Computed values

* monoclinic K3Fe3Cl13 (P2, No. 3): r²SCAN+rVV10 formation energy -1.46 eV per atom
* orthorhombic LaCoO3 (Pnma, No. 62): r²SCAN formation energy -2.54 eV per atom; vs experiment: LaCoO3 (R-3c): formation enthalpy -2.554 eV/atom (powder, 298.15 K, acid solution calorimetry)
* monoclinic SrFe2O4 (P2/c, No. 13): r²SCAN+U formation energy -2.09 eV per atom
* orthorhombic Na7Mn2Cl8F3 (Pmm2, No. 25): r²SCAN+U formation energy -2.21 eV per atom
* monoclinic AgNb2Te4 (Pm, No. 6): r²SCAN+rVV10 formation energy -0.45 eV per atom
* orthorhombic Li2SiAs2 (Fdd2, No. 43): r²SCAN formation energy -0.54 eV per atom
* triclinic Li2Mn(SO4)F2 (P-1, No. 2): r²SCAN formation energy -2.29 eV per atom
* rhombohedral LuCd2TaO6 (R3, No. 146): r²SCANh formation energy -2.60 eV per atom
* orthorhombic KAg2SbSe4 (I222, No. 23): PBE formation energy -0.37 eV per atom
* rhombohedral CrO3 (R3m, No. 160): PBE formation energy -1.07 eV per atom; vs experiment: CrO3 (Ama2): formation enthalpy -140.9 kcal/mol (298 K)
* Mg(ClO4)2·2H2O (C2/m): r²SCAN+D3 formation energy -0.77 eV per atom; vs experiment: formation enthalpy -291.3 kcal/mol for Mg(ClO4)2(H2O)2 (298 K)
* trigonal LiTlAlF6 (P-31c, No. 163): r²SCAN formation energy -3.03 eV per atom
* orthorhombic Tb2MgS4 (Cmc21, No. 36): r²SCAN formation energy -2.19 eV per atom
* Heusler Ni2FeSn: PBE formation energy -0.05 eV per atom
* tetragonal TlAgCu2F6 (P4/nbm, No. 125): r²SCAN formation energy -1.73 eV per atom
* monoclinic CsCoO2 (Cc, No. 9): r²SCAN+U formation energy -1.38 eV per atom
* orthorhombic Mg2NiFeO4 (Imma, No. 74): r²SCAN+U formation energy -2.18 eV per atom
* monoclinic LaMnSiN3 (Cm, No. 8): HSE06 formation energy -1.06 eV per atom
* trigonal Ti2Zn4O (P-3m1, No. 164): r²SCAN formation energy -0.83 eV per atom
* tetragonal CsIF (I4/mmm, No. 139): r²SCAN+rVV10 formation energy -1.97 eV per atom
* hexagonal Zr2Be3Si (P6/mmm, No. 191): r²SCAN formation energy -0.51 eV per atom
* orthorhombic MgPH2Br (P2221, No. 17): r²SCAN formation energy -0.65 eV per atom
* LiFeF4 (Pbcn): HSE06 formation energy -2.81 eV per atom
* Mn2MoGa (I4/mmm): r²SCAN formation energy -0.08 eV per atom